First-principles data

Formula  Symmetry  System  Method  Remark  Result  measured
L12 YAl3  -  -  mBEEF  -  formation energy -0.44 eV atom⁻¹  YAl3 (P63/mmc): formation enthalpy -186 kJ/mol (give or take 0.019, at 298 K, by high-temperature Calvet calorimetry)
ε-Fe2N-type V2C  -  -  DFT (PBEsol)  -  bulk modulus 266 GPa  -
AlInGaBAs4  Pm, #6  under 6 GPa pressure  DFT (PBEsol)  -  volume 20.1 A^3/atom  -
zinc blende GaN  F-43m, #216  [110], [001] shear strain component = +4.5%  GLLB-SC  -  calculated minimum direct band gap 2.756 eV  unstrained GaN (cubic, F-43m): band gap 3.23 eV (300 K)
PbSnSeTe  R3m, #160  -  r2SCAN meta-GGA  doubtful: the cell's symmetry or starting geometry may have kept it from a lower structure  calculated minimum direct band gap 0.372 eV  -
AgMgBO3  P-1, #2  -  DFT (PBEsol)  doubtful  directional harmonic mean hole mass ⟨1/mh*⟩⁻¹ 2.143 m_e  -
Pb4ZnS5  I4, #79  -  DFT (PBEsol)  -  me* 0.24 m_e  -
Li2Ag2TiS4  I-42m, #121  -  r2SCAN+D3(BJ)  -  ε∞ (isotropic average) 5.383; zero-frequency electronic refractive index (directional average) 2.320  -
SiO2  Ibam, #72  -1.2% (010) biaxial strain  PET-OMat-S (machine-learned potential)  -  volume 13.5 A^3/atom  unstrained SiO2 (P3221): volume 12.57 Å³/atom (diffraction)
MgZrZn2  Fm-3m  -  DFT-LDA  -  volume 16.2 A^3/atom  -
orthorhombic CdP2  -  -1.2% (001) biaxial strain  M05-2X  -  calculated band gap 4.00 eV  unstrained CdP2 (P43212): band gap 2.02 eV (single crystal, 293 K)
Cd2Sn3O8  C2/m  at 4.5 GPa  r2SCAN meta-GGA  -  unit-cell parameter a 10.84 Å; b-axis lattice constant 6.268 Å; c 5.313 Å; ρ_calc 6.918 g cm⁻³; mean distance to the closest neighbouring atom 2.070 Å; d_min(Cd–first shell) 2.197 Å  -
HfTiPd4Al2  P-6m2  -  r2SCAN+SOC  -  formation energy -0.77 eV atom⁻¹  -
Al8P4As3Sb  P3m1  -  GFN1-xTB (tight binding)  -  isotropic shear modulus μ (Hill approximation) 18.20 GPa; Hill-averaged Young's modulus 50.19 GPa; elastic stiffness coefficient c11 100.3 GPa; elastic stiffness coefficient c12 67.10 GPa; elastic stiffness coefficient c13 37.00 GPa; elastic stiffness coefficient c33 137.2 GPa  -
AgCd2GaSe4  I-42m  -  PET-OMat-S+D3(BJ) (machine-learned potential)  -  volume 26.7 A^3/atom  -
Sc2S  P6_3mc, #186  -  SevenNet-l3i5 (machine-learned potential)  -  volume 20.9 A^3/atom  -
Sb2O3  P2_1/c, #14  -  DFT-LDA  -  calculated band gap 2.11 eV  Sb2O3 (Fd-3m): optical gap 4.0 eV (roughly, for indirect transitions, at an unstated temperature, by optical measurements)
MgScSn2  P4/mmm, #123  -  HSE06 hybrid DFT  -  formation energy -0.39 eV atom⁻¹  -
HfMoV4  F-43m  -  PET-OMat-S (machine-learned potential)  -  lowest zone-center optical phonon frequency (negative if imaginary) 158.2 cm⁻¹  -
MnFe2Al3  P4/mmm, #123  under 4 GPa pressure  WC  -  near-Fermi-level density of states (DOS, window half-width ≈ 0.2 eV) 0.922 states/eV per atom; spin polarisation in the vicinity of the Fermi level -71.69 %; largest atomic spin magnetic moment 2.061 Bohr magnetons  -
Se2S  C2, #5  -1.2% (010) biaxial strain  MACE-MPA-0+D3(BJ) (machine-learned potential)  -  volume 27.5 A^3/atom  -
SnGe3Si6  R3m, #160  +1.2% (0001) biaxial strain  r2SCAN0  -  volume 22.3 A^3/atom  -
Ga6As5Sb  Pmm2, #25  -  GFN1-xTB (tight binding)  without LO-TO splitting  highest Γ-point phonon frequency 233 cm⁻¹  -
Al2SnSi3O11  P1, #1  -  SevenNet-0+D3(BJ) (machine-learned potential)  -  isotropic shear modulus μ (Hill approximation) 29.80 GPa; Hill-averaged Young's modulus 76.21 GPa; highest Γ-point phonon frequency of the simulation cell 1085 cm⁻¹; ν (Hill average) 0.279  -